Simulation summary

crystal, symmetry, system, functional, remark, result, experiment
Mg2YGe2, I4/mmm, -, optB88-vdW, -, average DOS within approximately ±0.4 eV of the Fermi level 0.389 states/eV per atom, -
MoTaN, P4/nmm, -, rev-vdW-DF2, -, average DOS within approximately ±0.4 eV of the Fermi level 0.281 states/eV per atom, -
Cu10Au5Ag, Immm, -, PBEsol+D3(BJ), -, average DOS within approximately ±0.4 eV of the Fermi level 0.261 states/eV per atom, -
CuNiY, Pmma, -, LDA, -, average DOS within approximately ±0.4 eV of the Fermi level 0.686 states/eV per atom, -
Al3Pt, Cmcm, "V_Al× center (12-fold site), periodic cell with 32 atoms", r2SCAN, -, average DOS within approximately ±0.4 eV of the Fermi level 0.285 states/eV per atom, -
GaPt6Ba2Ge, R-3m, "V_Pt× center, periodic cell with 30 atoms", HSE06, -, average DOS within approximately ±0.4 eV of the Fermi level 0.303 states/eV per atom, -
BiIn3Au3Sb2, P3m1, -, HSE06, doubtful, average DOS within approximately ±0.4 eV of the Fermi level 0.376 states/eV per atom, -
Al8Fe4U, C2/m, -, LDA, -, average DOS within approximately ±0.4 eV of the Fermi level 1.058 states/eV per atom; spin polarisation in the vicinity of the Fermi level 21.80 %; largest local spin magnetic moment μ_spin 1.188 μB, "Al8Fe4U (I4/mmm): ordered moment 1.08 μB (for Fe, the antiferromagnetic component of a canted Fe moment, at 4.2 K, by neutron diffraction, on a single crystal)"
AlCuTi, P-6m2, -, PBEsol, -, average DOS within approximately ±0.4 eV of the Fermi level 0.775 states/eV per atom, -
ZrTaCSn, P-3m1, -, MS-PBEl, -, average DOS within approximately ±0.4 eV of the Fermi level 0.386 states/eV per atom, -
Sn4SiGe5, Cm, -, optB88-vdW, -, average DOS within approximately ±0.4 eV of the Fermi level 0.080 states/eV per atom, -
In3Rh2Hf3, P31m, "Zn_In center, substituted fraction x = 1/18", r2SCAN+SOC, -, average DOS within approximately ±0.4 eV of the Fermi level 0.427 states/eV per atom, -
AgCu3Zn4, R-3m, -, optPBE-vdW, -, average DOS within approximately ±0.4 eV of the Fermi level 0.276 states/eV per atom; energy relative to the composition-weighted average of ZnAg and ZnCu in their Fd-3m forms 22.57 meV/atom, -
Cu2C3S3, P-1, "Ge_C center (site 3 of 3), substituted fraction x = 1/12", HSE06, "doubtful: the average over energy may be far from the value at the Fermi level itself, and can even change the other way", average DOS within approximately ±0.4 eV of the Fermi level 0.140 states/eV per atom, -
SrCa3Cu4, P3m1, "Ni substituting for Cu (site 2 of 4), 1 in 16", HSE12, -, average DOS within approximately ±0.4 eV of the Fermi level 0.471 states/eV per atom, -
Pd3RhTe6, R3, "H_i× center, periodic cell with 30 atoms", HSE06, -, average DOS within approximately ±0.4 eV of the Fermi level 0.426 states/eV per atom, -
Cu5ZnO8, F-43m, "neutral Cu vacancy (4-fold site), 28-atom cell", r2SCAN, -, average DOS within approximately ±0.4 eV of the Fermi level 0.396 states/eV per atom; spin polarisation in the vicinity of the Fermi level 80.96 %; total magnetic moment per cell 13 μB; largest local spin magnetic moment μ_spin 0.936 μB, -
Bi4Ti3Ca, Fmmm, "Ta_Ti center (site 2 of 2), substituted fraction x = 1/12", r2SCAN+D3(BJ), -, average DOS within approximately ±0.4 eV of the Fermi level 0.412 states/eV per atom, -
Sn2GeSi9, P3m1, -, r2SCAN, -, average DOS within approximately ±0.4 eV of the Fermi level 0.083 states/eV per atom, -
delta-Al3Pd2, -, "Li_Al center (11-fold site), substituted fraction x = 1/18", HSE06, -, average DOS within approximately ±0.4 eV of the Fermi level 0.232 states/eV per atom, -
CoMn8, I4/mmm, -, HSE06, not the ground state; doubtful, average DOS within approximately ±0.4 eV of the Fermi level 0.778 states/eV per atom, -
In4Cu4Pb5Mg, C2/m, -, BEEF-vdW, -, average DOS within approximately ±0.4 eV of the Fermi level 0.389 states/eV per atom, -
Cu2Y2Te, P-6m2, "Mn_Cu center (site 2 of 2), 12.5% Mn-doped", r2SCAN, -, average DOS within approximately ±0.4 eV of the Fermi level 0.589 states/eV per atom; spin polarisation in the vicinity of the Fermi level -11.16 %; largest local spin magnetic moment μ_spin 3.636 μB, -
La8Ge5Sb, I-4, "V_La× center (3-fold site), periodic cell with 28 atoms", MS2, doubtful, average DOS within approximately ±0.4 eV of the Fermi level 0.579 states/eV per atom, -
Cu4Ni4Ca3, I-42m, "Ag_Cu center, substituted fraction x = 1/12", HSE06, -, average DOS within approximately ±0.4 eV of the Fermi level 0.276 states/eV per atom, -
Pt2CuIn, P4/mmm, -, PBEsol, -, average DOS within approximately ±0.4 eV of the Fermi level 0.271 states/eV per atom; G_Hill 71.24 GPa; Hill-averaged Young's modulus 190.9 GPa; stiffness matrix element C11 267.0 GPa; stiffness matrix element C12 161.6 GPa; stiffness matrix element C13 167.4 GPa, -
La2CuZn4Ga3, C222, "In substituting for Zn (site 3 of 3), 1 in 12", PBEsol, -, average DOS within approximately ±0.4 eV of the Fermi level 0.431 states/eV per atom, -
InBa3Sb2O9, P-3m1, "V_Sb× center, periodic cell with 45 atoms", PBEsol, -, average DOS within approximately ±0.4 eV of the Fermi level 0.557 states/eV per atom, -
Al7Ti8Ge, Fmmm, mid pair, HSE06, -, average DOS within approximately ±0.4 eV of the Fermi level 0.534 states/eV per atom, -
Ni6Ti5Mg, C2/m, "V_Ti× center (site 2 of 3), periodic cell with 24 atoms", PBEsol, -, average DOS within approximately ±0.4 eV of the Fermi level 0.956 states/eV per atom, -
Ba4SrIn6, P-6m2, "neutral N interstitial, 33-atom cell", HSE06, -, average DOS within approximately ±0.4 eV of the Fermi level 0.538 states/eV per atom, -
CoAg2Al2, I4mm, "In substituting for Al (12-fold site), 1 in 10", r2SCAN, -, average DOS within approximately ±0.4 eV of the Fermi level 0.375 states/eV per atom; spin polarisation in the vicinity of the Fermi level -20.23 %; total magnetic moment per cell 5.689 μB; largest local spin magnetic moment μ_spin 1.289 μB, -